Crystal & Symmetry & System & measured & Method & Volume [Å³/atom] \\
\hline
Mg3Cd2Zn3O8 & P3m1 & -3% uniaxial strain along [1-100] & - & DFT (PBE) & 13.2 \\
layered LiNiO2 & R-3m & - & - & PET-OMat-S (machine-learned potential) & 8.7 \\
ordered Mg$_{0.25}$Cd$_{0.75}$S$_{0.5}$Se$_{0.5}$ & P3m1 & - & - & DFT (r2SCAN) & 26.4 \\
cadmium chloride (CdCl$_2$) & R-3m & (0001) plane strained biaxially by -0.75% & unstrained CdCl2 (R-3m): volume = 24.94 Å³/atom (diffraction) & rev-vdW-DF2 & 24.7 \\
Cr$_2$YRbO$_6$ & P4/mmm & uniaxial strain ε = -3.6% along [100] & - & DFT (PBE) & 11.1 \\
In2Ga5As7 & R3m & - & - & DFT (PBE) & 25.4 \\
breithauptite (NiSb) & P63/mmc & -1% uniaxial strain along [0001] & unstrained NiSb (P63/mmc): volume = 17.28 Å³/atom (diffraction) & DFT (PBEsol) & 16.8 \\
InSbS$_2$ & P-6m2 & - & - & DFT (PBEsol) & 25.3 \\
In3AsSb2 & I-4m2 & +1.5% biaxial strain in the (001) plane & - & DFT (PBEsol) & 32.9 \\
1T-titanium ditelluride & - & at 1 GPa & TiTe2 (P-3m1) at ambient pressure: volume = 26.76 Å³/atom (diffraction) & PBE+D3(BJ) & 24.6 \\
Zn$_4$RbAs$_3$ & P4/mmm & (001) plane strained biaxially by +1.5% & unstrained Zn4RbAs3 (P4/mmm): volume = 22.52 Å³/atom (200 K, diffraction) & PET-OMat-S (machine-learned potential) & 23.9 \\
ordered Ga$_{0.75}$Al$_{0.25}$Sb & Pm & - & - & PBE+D3(BJ) & 29.4 \\